First-principles data

Q: What does HSE06@PBE give for Al2Ga3InP6 (Cm) (ε_biax = +2.4% in the (100) plane, all other strains zero)?
A: The calculated band gap is 1.82 eV.

Q: What does BLYP give for vacancy-ordered double perovskite cesium hexachlorotellurate?
A: The volume is 38.3 Å³ per atom.
Experimentally, it has a volume of 31.65 Å³/atom (diffraction).

Q: What does DFT-PBE give for WHfS4 (P-6m2) (remark: doubtful)?
A: The density of states within about 0.2 eV of the Fermi level is 0.143 states/eV per atom.

Task: estimate the PET-OMat-S (machine-learned potential) result for FeMnIn2O6 (P-6m2).
Answer: bulk modulus 160 GPa